Calculated properties

At the r2SCAN level, Mg2HfB6 (P6/mmm) shows a volume of 9.7 Å³ per atom. At the HSE06 level, MgSnSb2 (I-42d) shows a volume of 34.6 Å³ per atom. At the r2SCAN+rVV10 level, BaSrPH (P21/c) shows a volume of 26.1 Å³ per atom. At the r2SCAN level, Na3Li2SbO5 (C2/m) shows a volume of 11.8 Å³ per atom. In the lab, In2Se3 (P61) shows a volume of 28.22 Å³/atom (diffraction). According to r2SCAN+rVV10, γ-diindium triselenide has a volume of 28.9 Å³ per atom. According to r2SCAN, Zr3C2Cl2 (R-3m) has a volume of 17.3 Å³ per atom. According to r2SCAN+rVV10, Ba2BiCdO6 (R-3) has a volume of 15.2 Å³ per atom. According to r2SCAN, LiSc7B8O4 (P-3m1) has a volume of 10.3 Å³ per atom. According to r2SCAN, OsGaAl2 (P42/mnm) has a volume of 17.7 Å³ per atom. According to r2SCAN+U, KAgV2Te2O12 (Cm) has a volume of 14.7 Å³ per atom. Experimentally, Sc2O2S (P63/mmc) has a volume of 13.43 Å³/atom (diffraction). According to HSE06, Sc2O2S (scandium oxysulfide) (P-3m1) has a volume of 13.4 Å³ per atom. At the r2SCAN+rVV10 level, RbPrSiSe4 (P21) shows a volume of 29.6 Å³ per atom. Measurements on Ta2VO6 (P42/mnm) find a volume of 11.05 Å³/atom (diffraction). At the r2SCAN+U+rVV10 level, trirutile Ta2VO6 shows a volume of 11.5 Å³ per atom. According to r2SCAN, Na2AlTaO5 (Cc) has a volume of 12.0 Å³ per atom. As measured, HfN (Fm-3m) has a volume of 11.53 Å³/atom (diffraction). According to PBEsol, HfN (hafnium mononitride) (P63/mmc) has a volume of 11.4 Å³ per atom. At the r2SCAN level, Sc3Re2GeB2 (Fmm2) shows a volume of 14.6 Å³ per atom. According to r2SCAN, ZrTi3N3 (Cm) has a volume of 11.6 Å³ per atom. At the r2SCAN level, TaMoNiBe3 (R3m) shows a volume of 11.2 Å³ per atom. At the r2SCAN+D4 level, HfGeSe3 (R3m) shows a volume of 25.6 Å³ per atom. According to r2SCAN+U, Tm2CrSbO7 (Imma) has a volume of 11.7 Å³ per atom. According to r2SCAN+rVV10, Bi12PtIr15Sb5S15 (R3) has a volume of 19.5 Å³ per atom. According to r2SCAN+rVV10, Na2SbAsSeS3 (P1) has a volume of 24.4 Å³ per atom. At the r2SCAN level, CsKAl2O4 (Pca21) shows a volume of 15.8 Å³ per atom. At the r2SCAN level, Hf3ZrC4 (Pm-3m) shows a volume of 12.6 Å³ per atom.